DFT results

formula  symmetry  system  method  result  experiment
trigonal Ag5HgSbO6  P-31c  -  r2SCAN+rVV10  localized surface plasmon resonance quality factor −ε1/ε2 at 633 nm 0.00; R(633 nm) 24 %; visible light transmittance of a film 10 nm thick 67 %; ΔR between polarizations at 633 nm 2 points  -
orthorhombic BaZn2P2  Pnma  temperature: 300  r2SCAN+rVV10  κL along the highest-κ direction at room temperature (r2SCAN, BTE) 4.71 W m⁻¹ K⁻¹; average lattice thermal conductivity κL at room temperature without isotope scattering (Boltzmann transport equation, r2SCAN) 3.67 W m⁻¹ K⁻¹; four-phonon contribution to the total scattering rate of heat-carrying phonons at room temperature (BTE, r2SCAN) 5 %; mean free path above which phonons carry half of the heat at room temperature (Boltzmann transport, r²SCAN) 51.0 nm  -
orthorhombic SnSO4  Pnma  -  HSE06  volume per atom 15.6 Å³ per atom  volume = 13.87 Å³/atom (diffraction)
La2Ga2P  R-3m  -  r2SCAN+rVV10  E_f -1.22 eV atom⁻¹  -
rhombohedral Li3Al2Nb3O12  R3  -  HSE06  calculated minimum direct band gap 4.27 eV  -
Cs2InF5  Cmmm  -  r²SCAN  density 4.60 g/cm³; atomization energy per atom 3.97 eV atom⁻¹  -
Mg2Zr3S6  C2/m  -  r²SCAN  E_f -1.69 eV atom⁻¹  -
tetragonal SrGaN  P4/nmm  -  rev-vdW-DF2  E_f -0.72 eV atom⁻¹  -
tetragonal TeO2  P-421m  -  r²SCAN  density 5.00 g/cm³; atomization energy per atom 3.70 eV atom⁻¹  TeO2 (P41212): density = 5.89 g/cm³ (288 to 298 K), cohesive energy = 3.57 eV per atom (heats of formation)
delafossite LuAgO2  R-3m  -  r²SCAN  largest principal effective mass of holes 1.18 m_e; separation ΔE between the top valence band and the next lower band at the hole band edge 0.69 eV; minimum interband spacing to the next-higher band over near-edge electron states 3.86 eV; smallest separation ΔE_min to the next band for near-edge hole states 0.59 eV  -
hexagonal Tl3TaO4  P63/m  -  r2SCAN+rVV10  density 7.65 g/cm³; energy above the convex hull of competing phases 42 meV per atom; atomization energy per atom 5.14 eV atom⁻¹  -
tetragonal AcNiGe2Si  I4mm  -  r²SCAN  density 7.98 g/cm³; energy above the convex hull of competing phases 32 meV per atom; atomization energy per atom 4.70 eV atom⁻¹; density of states at the Fermi level 0.22 per eV per atom  -